Calculated properties

r²SCAN run on HfPbO₄ [I4₁md] finished: volume = 13.3 Å³/atom
SevenNet-l3i5 (machine-learned potential) run on BaCoPtP2 [I-4m2], on the lattice of BaCoNiP2 finished: lowest optical phonon at the zone centre (negative if imaginary) = 59.62 cm⁻¹
GGA-PBEsol run on Zn₃MoN₄ [I4̄2m] finished: shear modulus (Hill average) = 60.61 GPa, Young's modulus (Hill average) = 161.5 GPa, elastic constant C11 = 215.9 GPa, elastic constant C12 = 132.1 GPa, elastic constant C13 = 134.9 GPa
HSE run on Nb₂Ru [Fmmm] finished: volume = 16.3 Å³/atom
GGA-PBEsol run on LaAg₂Pt₃ [Cmmm] finished: volume = 19.0 Å³/atom
rev-vdW-DF2 run on Cu₇Ag [Fm3̄m] finished: volume = 12.5 Å³/atom
SevenNet-l3i5 (machine-learned potential) run on ordered MgGe₀.₅Si₀.₅As₂ [I4̄], same cell size and shape as Mg₂SnSiAs₄ (remark: without LO-TO splitting) finished: highest zone-center phonon = 327 cm-1
GGA-PBEsol run on CsAuSe₃ [C2/c], shear strain of +1.2% between the [001] and [010] directions (remark: doubtful) finished: mean electronic relative permittivity = 8.639, long-wavelength refractive index (mean over directions) = 2.939
HSE run on KOsF6 [R-3] finished: volume = 16.2 Å³/atom [experiment: volume = 15.14 Å³/atom (diffraction)]
GGA-PBEsol run on Mo₂NiAl₃ [R3̄m] finished: volume = 13.6 Å³/atom
PBEsol+SOC run on MgMoNi2C [P4/mmm] finished: magnetic moment = 0.26 μB/atom
r2SCAN+rVV10 run on ordered Si₁.₅Ge₁.₅N₄ [R3̄m], same cell size and shape as Zr₃Si₃N₈ finished: calculated smallest direct gap = 1.321 eV
HSE run on Ca₂MoO₅ [C2], at 6 GPa (remark: without LO-TO splitting) finished: highest zone-center phonon = 861 cm-1
r2SCAN+D3(BJ) run on BiSbSeTe2 [C2/m] finished: calculated band gap = 0.38 eV
r2SCAN+D3(BJ) run on Mg₂In₂O₅ [R3m], uniaxial strain ε = +1.5% along [0001] finished: mean electronic relative permittivity = 3.659, long-wavelength refractive index (mean over directions) = 1.913, birefringence (extraordinary less ordinary index) = -0.055
MS0 run on YZrF₆ [Fm3̄m] finished: formation energy = -3.72 eV/atom
r²SCAN run on MgSnP2O8 [C2/m] finished: shortest distance from Mg to its first shell of neighbours = 1.962 Å, longest distance from Mg to its first shell of neighbours = 2.211 Å
PBEsol+SOC run on CaReF₆ [R3̄], (112̄0) in-plane biaxial strain of +2% finished: magnetic moment = 0.36 μB/atom
r2SCAN+D3(BJ)-ATM run on Rb₂InScS₄ [P2/m] (remark: without LO-TO splitting) finished: highest zone-center phonon = 309 cm-1
r2SCAN+D3(BJ)-ATM run on arsenopyrite-type iridium pernitride, +2.4% (010) biaxial strain, out-of-plane dimension fixed finished: energy relative to the unstrained cell = 29.83 meV/atom, mean in-plane stress, positive in tension = 20.49 GPa
GGA-PBEsol run on Ga₃N₂P [I4̄m2] (remark: without LO-TO splitting) finished: highest zone-center phonon = 581 cm-1
GGA-PBEsol run on NiSnIn [Imma] finished: formation energy = -0.07 eV/atom
GGA-PBEsol run on CsLiMnTe₂ [I4̄m2] (remark: not the ground state) finished: formation energy = -0.71 eV/atom
GGA-PBEsol run on Ga₅AlSb₆ [P31m] (remark: without LO-TO splitting) finished: highest zone-center phonon = 303 cm-1